| compound | space group | system | functional | average volume per atom [Å³/atom] | experiment |
|---|---|---|---|---|---|
| AuAl3 | P63/mmc | - | DFT-PBE | 18 | - |
| LiPt3 | Pm-3m | - | DFT-PBEsol | 14 | - |
| CrB-type NiB | - | biaxially strained by +1% in the (001) plane | rev-vdW-DF2 | 8 | unstrained NiB (Cmcm): volume 8.02 Å³/atom (diffraction) |
| galena (PbS) | Fm-3m | +3% biaxial strain in the (001) plane | DFT-PBEsol | 27 | unstrained PbS (Fm-3m): volume 25.91 Å³/atom (150 K, diffraction) |
| cassiterite (SnO2) | - | - | DFT-PBE | 13 | volume 11.92 Å³/atom (diffraction) |
| YGa2 | P6/mmm | - | PET-OMAD-S (machine-learned potential) | 20 | volume 21.10 Å³/atom (diffraction) |
| Pt2GeSi | P4mm | - | DFT-r2SCAN | 15 | - |
| AgCuAl | F-43m | - | DFT-PBEsol | 17 | - |
| AuPd2AgSn2 | P-3m1 | - | DFT-PBEsol | 18 | - |
| PtSnO2 | R-3m | - | DFT-PBEsol | 15 | - |
| spinel Zn2SiO4 | - | - | rigid-ion Morse (force field) | 9 | Zn2SiO4 (R-3): volume 12.42 Å³/atom (diffraction) |
| Be2SeS | P-4m2 | 4 + 4 superlattice | DFT-PBEsol | 16 | - |